Simulation summary

N7 Ti5 W1 Zr1 (R3m) was studied in r²SCAN, where its calculated band gap equals 0.00 eV.
In the lab, S1 Se1 W1 (R3m) shows an optical gap of 1.77 eV (film, 1 layer, 295 K, micro-photoluminescence peak). Within MGGAC, S1 Se1 W1 (P3m1) is found to have a calculated band gap of 0.83 eV.
Experimentally, unstrained MnCo2Ge (L21 Heusler, Fm-3m) has a band gap of 0 eV (metallic, no gap). Within HSE06, L21 MnCo<sub>2</sub>Ge (biaxial ε<sub>∥</sub> = +1.6%, (001) plane) is found to have a calculated band gap of 0.00 eV.
As3 Mg2 Ni10 P1 (C2) (biaxial ε<sub>∥</sub> = -1.5%, (010) plane) was studied in HSEsol, where its calculated band gap equals 0.00 eV.
Within HSE06, Ir3Se2Te4 (C2/m) (+0.75% uniaxial strain along [100]) is found to have a calculated band gap of 0.00 eV.
Within LDA, Ge4 N8 Pb1 Si1 (I-4) is found to have a calculated band gap of 1.30 eV.
Al3TeSe2 (C2/m) was studied in HSE06+D3, where its calculated band gap equals 2.42 eV.
Mg5ZnSe3Te3 (P3m1) was studied in GGA-PBEsol, where its calculated band gap equals 1.61 eV.